- cubic CsSnCl3 [Pm-3m]: PBE0 cell volume per atom 35 Å3/atom; vs observed: volume 33.35 Å³/atom (diffraction)
- NaBO2 [R-3c], on the r2SCAN structure: diffusion Monte Carlo energy of cohesion 5.65 eV atom⁻¹
- Sb2O3 [Fd-3m]: PBEsol formation energy from the elements -1.3 eV atom⁻¹; vs observed: formation enthalpy -708.8 kJ/mol (cubic, 298 K)
- FeSi2 [Cmce]: MS2 formation energy from the elements -0.2 eV atom⁻¹; vs observed: formation enthalpy -19.4 kcal/mol, or -0.28 eV/atom (β-lebeauite, 298 K)